BEEF-vdW run on Cu5Au5Sn2 (P2), at 5 GPa finished: density of states within about 0.4 eV of the Fermi level = 0.278 states/eV per atom
SG4 run on Pb3Sc2O6 (I4/mmm) finished: lowest optical phonon at the zone centre (negative if imaginary) = -86.22 cm⁻¹
HSE06+D3 run on CS2 (P42/mnm), +2.25% biaxial strain in the (001) plane, other dimensions held finished: computed smallest direct gap = 4.169 eV
HSE06 run on K3FeO4 (I4/mmm, no. 139) finished: lattice constant a = 6.234 Å, lattice constant c = 7.371 Å, density = 2.749 g/cm³, mean distance to the nearest neighbour = 2.163 Å
HSE06 run on double perovskite LiLa2RuO6, -2.4% biaxial strain in the (001) plane finished: largest spin moment on one atom = 2.111 μB, median energy of the optical transitions = 8.488 eV [expt.: unstrained LiLa2RuO6 (P21/c): ordered moment = 2.2 μB (powder, for Ru, neutron diffraction)]
r²SCAN+rVV10 run on Pb4Bi4Se5Te5 (Pm, no. 6) finished: formation energy = -0.43 eV per atom
SevenNet-l3i5 (machine-learned potential) run on ScGa2Al2 (I4/mmm, no. 139) finished: formation energy = -0.28 eV per atom
HSE06 run on SbInF6 (R-3, no. 148), -0.75% biaxial strain in the (0001) plane (remark: doubtful: it relaxed to a cell whose proportions differ from the given one's by over 8%) finished: volume = 18.5 Å³ per atom
SevenNet-0+D3(BJ) (machine-learned potential) run on TiP2O6F2 (P-3, no. 147), at 1 GPa finished: volume = 12.7 Å³ per atom
MACE-MPA-0 (machine-learned potential) run on Y4Ta3NbO16 (C2, no. 5) finished: volume = 12.7 Å³ per atom
PBEsol run on CdGePSb (P1), P1 order with 58% unlike pairs finished: energy relative to the I212121 order = -8.232 meV/atom
r2SCAN run on Pr2O2S (P-3m1), +1.5% biaxial strain in the (11-20) plane, other dimensions held finished: largest spin moment on one atom = 1.837 μB
LDA run on CuNiAgIn (Pmm2, no. 25), on the lattice of CuAuAgIn finished: density of states within about 0.2 eV of the Fermi level = 0.510 states/eV per atom
r2SCAN run on Fe3Zn (R-3m, no. 166), spins alternating (11-20) planes finished: density = 7.950 g/cm³, mean distance to the nearest neighbour = 2.463 Å
PBEsol run on Mn2Zn5Ga (Pbam, no. 55) finished: bulk modulus = 112 GPa
SG4 run on La2Sc2In2O (I4/mmm, no. 139) finished: volume = 23.9 Å³ per atom
sX-LDA run on WMoO6 (P3m1, no. 156) finished: computed band gap = 2.77 eV
TASK run on CaAl2S4 (I422, no. 97), +1.6% uniaxial strain along [100] (remark: doubtful) finished: hole mass (harmonic mean over directions) = 1.160 m_e
PBEsol run on HfMn2Ni9 (P4/mmm, no. 123), +1.5% uniaxial strain along [100], other dimensions held finished: computed band gap = 0.00 eV
PBEsol run on CoFe3N4 (Fmm2, no. 42) finished: volume = 9.2 Å³ per atom
optB88-vdW run on LuInCl2Br4 (C2, no. 5) finished: hole mass (harmonic mean over directions) = 1.359 m_e
PBEsol run on SnS (P21/m, no. 11), +3% biaxial strain in the (010) plane, other dimensions held (remark: doubtful: the gap is so narrow that the bands may be crossed or inverted) finished: computed band gap = 0.09 eV [expt.: unstrained SnS (alpha-SnS, orthorhombic Pnma): band gap = 1.05 eV]
HSE06 run on K8NaLi3As4 (Imm2, no. 44) finished: computed smallest direct gap = 0.921 eV
PBEsol+DMFT run on VTiNbS6 (Cm) finished: largest lasting moment of a d shell in the paramagnet = 0.762 μB, largest instantaneous moment of a d shell = 1.878 μB, mass enhancement of the quasiparticles = 1.469
PET-OMat-S (machine-learned potential) run on V3FeAl2C2 (P3m1), +1% biaxial strain in the (0001) plane finished: volume = 11.8 Å³ per atom
optB88-vdW run on PdPtNi4B2 (Amm2, no. 38), -0.8% biaxial strain in the (001) plane finished: density of states within about 0.2 eV of the Fermi level = 0.626 states/eV per atom
r2SCAN run on Ni3Ag (I4/mmm, no. 139) finished: formation energy = 0.27 eV per atom
MS1 run on In5Al2N3As4 (R3m, no. 160) finished: computed band gap = 0.00 eV
SCAN0 run on high-temperature BaSiO3, +1.2% biaxial strain in the (001) plane finished: computed smallest direct gap = 7.423 eV, median energy of the optical transitions = 14.28 eV
PBEsol run on Pb4Mg2Se5Te (P-3m1, no. 164), +1.2% biaxial strain in the (11-20) plane (remark: doubtful: the gap is so narrow that the bands may be inverted) finished: hole mass (harmonic mean over directions) = 0.137 m_e
PBEsol run on YPt3B2 (P6/mmm, no. 191) finished: density of states within about 0.2 eV of the Fermi level = 0.585 states/eV per atom, shear modulus (Hill average) = 97.73 GPa, Young's modulus (Hill average) = 256.7 GPa, elastic constant C11 = 365.2 GPa, elastic constant C12 = 167.0 GPa, elastic constant C13 = 162.7 GPa
HSE06 run on RhIn2 (I4/mcm, no. 140) finished: computed band gap = 0.00 eV